First-principles data

PET-OMat-S (machine-learned potential) predicts that TaW2Mo2C5 (P3m1) (at 3 GPa) has a volume of 10.6 Å³/atom. PBE gives trigonal MnFeTe2 (P-3m1, no. 164) a volume of 19.8 Å³/atom. PBE gives hexagonal InAlO3 (P6_3/mmc, no. 194) (under 3 GPa) a volume of 11.1 Å³/atom. CHGNet 0.3.0 (machine-learned potential) predicts that TlGeI3 (R3m) has a volume of 56.8 Å³/atom. rev-vdW-DF2 predicts that trigonal Ge2Sb2Te5 has a volume of 30.1 Å³/atom. PBEsol predicts that ScCu2 (I4/mmm) (at 10 GPa) has a volume of 13.5 Å³/atom. GFN1-xTB (tight binding) predicts that tetragonal HfTi3O8 (P-4m2, no. 115) (ε_biax = -0.5% in the (100) plane) has a volume of 10.8 Å³/atom. PBE gives cubic LiAuSb (F-43m, no. 216) (+3% strain applied along the [110] axis) a volume of 22.3 Å³/atom. AM05 predicts that tetragonal SnAl2HfO6 (P4/mmm, no. 123) has a volume of 10.0 Å³/atom. MEAM (force field) gives L12 NiPt3 (ε_biax = -1.2% in the (110) plane) a volume of 13.9 Å³/atom. PBEsol+D3 gives monoclinic Sb4SeTe5 (Cm, no. 8) (under 1 GPa) a volume of 29.5 Å³/atom. MACE-MPA-0 (machine-learned potential) gives monoclinic NbW3CN3 (Cm, no. 8) (ε_biax = +3% in the (001) plane) a volume of 10.6 Å³/atom. r²SCAN gives hexagonal K6ZnSe4 (P6_3mc, no. 186) (ε_biax = -0.75% in the (0001) plane) a volume of 32.1 Å³/atom. PBE+U predicts that monoclinic Li6NiV2F18 (C2/m, no. 12) has a volume of 11.8 Å³/atom. PBE+D3(BJ) predicts that In2CS (P3m1) has a volume of 21.1 Å³/atom. r2SCAN+rVV10 predicts that antifluorite Ag2Te (Fm-3m) has a volume of 24.5 Å³/atom. Experimentally, Ag2Te (P21/c) has a volume of 22.58 Å³/atom (295 K, diffraction).